Computed values

We ran PBE+D3(BJ) on InN and found that its volume is 15.8 Å³/atom. In experiments on it, the volume is 15.39 Å³/atom (diffraction). When anti-CdI2-type Ta2C (-2.4% equibiaxial strain in (0001)) is calculated with PET-MAD-S 1.6 (machine-learned potential), the lowest optical phonon at the zone centre (negative if imaginary) is 117.5 cm⁻¹. We ran HSEsol on Ta2Mo2O11 in R-3m and found that its theoretical band gap is 3.93 eV. We ran PBE on MoPt2 in Immm (strained +4.5% in shear between [001] and [010]) and found that its density of states within about 0.2 eV of the Fermi level is 0.598 states/eV per atom and its mean Fermi velocity is 5.422 10⁵ m/s. We ran PBEsol on ZrNbSi2 in Pmmm (pressurized to 10 GPa) and found that its lowest optical phonon at the zone centre (negative if imaginary) is 72.40 cm⁻¹. When HfZr3O8 in I-42m (uniaxial strain ε = +2% along [110]) is calculated with PBEsol, the energy relative to the unstrained cell is 3.060 meV/atom and the uniaxial stress, positive in tension is 4.519 GPa. When an ultrathin sheet of ZrSe2 is calculated with LDA, the electron affinity is 5.41 eV. When Fe7Co6Ni in P2/m (+1% equibiaxial strain in (001)) is calculated with MEAM (force field), the volume is 11.7 Å³/atom.